DFT-PBEsol gives BaS6SrZr2 (space group P-6m2) (pressurized to 0.5 GPa) a computed band gap of 0.00 eV.
DFT (r2SCAN) gives a 2D sheet of SeTeW (biaxial in-plane strain ε = +2.4%) an average nearest-neighbor distance ⟨d_NN⟩ of 2.625 Å, a distance between the outermost atomic planes of 3.401 Å, a minimum first-shell distance around Se of 2.574 Å and a longest Se–neighbour distance in the first coordination sphere of 2.574 Å.
DFT-PBEsol predicts that C4Ge2Si3Sn3 (space group Cm) (ε_biax = +2% in the (001) plane) has a V/N of 16.5 A^3/atom.
HSE06@PBE gives CdPbSeTe (space group R3m) a computed minimum direct band gap of 1.346 eV.
DFT-PBE predicts that HfN4TiZr2 (space group Pmm2) (under uniaxial strain of -0.75% in the [100] direction) has a density of states within about 0.2 eV of the Fermi energy of 0.372 states/eV per atom, an E_strained − E_unstrained of 0.692 meV atom⁻¹ and a uniaxial stress (+ tensile, − compressive) of -2.592 GPa.
HSE06@PBE predicts that ZrSnS2Se2 (space group P3m1) has a computed band gap of 1.32 eV.
PET-MAD-S 1.6 (machine-learned potential) predicts that AlC4Hf6Si (space group P-6m2) has a V/N of 14.8 A^3/atom.
PBE+D3(BJ) predicts that I2MoP2W (space group P-6m2) has a density of states within about 0.2 eV of the Fermi energy of 0.566 states/eV per atom.
DFT-PBEsol gives GeO3S (space group P21/m) (remark: doubtful) a V/N of 14.7 A^3/atom.
PBE0 gives BaFH (space group F-43m) a computed minimum direct band gap of 5.912 eV.
DFT-PBE gives S7SeSn4 (space group R3m) a stiffness matrix element C33 of 79.61 GPa, a stiffness matrix element C44 of 21.70 GPa, a Poisson's ratio from the Hill-averaged bulk and shear moduli of 0.233, an aggregate compressional wave velocity V_P of 3.992 km s⁻¹, a polycrystalline transverse sound velocity of 2.356 km s⁻¹ and a Debye temperature from elastic wave velocities of 266.0 K.
HSE06@PBE predicts that HfO8Zr3 (space group P-4m2) (ε_biax = +1% in the (001) plane) has a computed minimum direct band gap of 6.085 eV.
TPSS predicts that Ti2MnSn (space group Fm-3m) (remark: doubtful) has a density of states within about 0.2 eV of the Fermi energy of 1.262 states/eV per atom and a mean Fermi speed of 1.723 10⁵ m/s.
PET-OMat-S+D3(BJ) (machine-learned potential) predicts that spinel MgO4Rh2 has a V/N of 11.2 A^3/atom. As measured, it has a volume of 11.08 Å³/atom (diffraction).
r2SCAN+D3(BJ)-ATM predicts that PtS2 (space group P-3m1) (ε_biax = +0.8% in the (0001) plane) (remark: doubtful: it relaxed to a cell whose proportions differ from the given one's by over 8%) has an E_strained − E_unstrained of 1.622 meV atom⁻¹ and a mean in-plane stress σ_∥ (positive = tensile) of 1.709 GPa.
DFT-PBEsol predicts that HgI4Na2 (space group I-4) (ε_biax = -2% in the (001) plane) has a harmonic average of the effective mass of holes over crystal directions of 0.857 mₑ, an E_strained − E_unstrained of 0.791 meV atom⁻¹ and a mean in-plane stress σ_∥ (positive = tensile) of -0.158 GPa.
DFT-PBE predicts that CdZn4Se5 (space group R3m) has a m_e* of 0.08 mₑ.
GW (G0W0@PBE) gives As2CaMg2 (space group P-3m1) (+1.6% biaxial (0001) strain at constant perpendicular cell length) a computed band gap of 1.95 eV.
DFT-PBEsol predicts that Ge2PbSi (space group Pmm2) has a VRH shear modulus G of 31.88 GPa, a polycrystalline Young's modulus (Hill) of 80.37 GPa, a Poisson's ratio from the Hill-averaged bulk and shear moduli of 0.261, an aggregate compressional wave velocity V_P of 4.024 km s⁻¹, a polycrystalline transverse sound velocity of 2.290 km s⁻¹ and a Debye temperature from elastic wave velocities of 255.9 K.
DFT (r2SCAN) predicts that Hf2Ni3Si4 (space group Cmce) (+3% biaxial (001) strain at constant perpendicular cell length) has an average nearest-neighbor distance ⟨d_NN⟩ of 2.441 Å, a minimum first-shell distance around Ni of 2.326 Å and a longest Ni–neighbour distance in the first coordination sphere of 2.882 Å.
HSE06@PBE gives cubic NaTaO3 (space group Pm-3m) (+1% biaxial strain in the (001) plane) a computed band gap of 4.08 eV. Measurements on unstrained NaTaO3 (perovskite, Pnma) find a band gap of 4.0 eV (powder, diffuse reflectance).
HSE06@PBE gives CaF2 (space group Fm-3m) a computed band gap of 9.50 eV. In the lab, it shows a band gap of 12.0 eV.
MACE-MPA-0 (machine-learned potential) predicts that Hf3O8Zr (space group P2/m) (remark: without LO-TO splitting) has a highest optical phonon frequency at Γ of 745 cm-1.
DFT-PBEsol predicts that MoNbO4 (space group C2/m) (ε_biax = +1.2% in the (010) plane) has a V/N of 11.4 A^3/atom.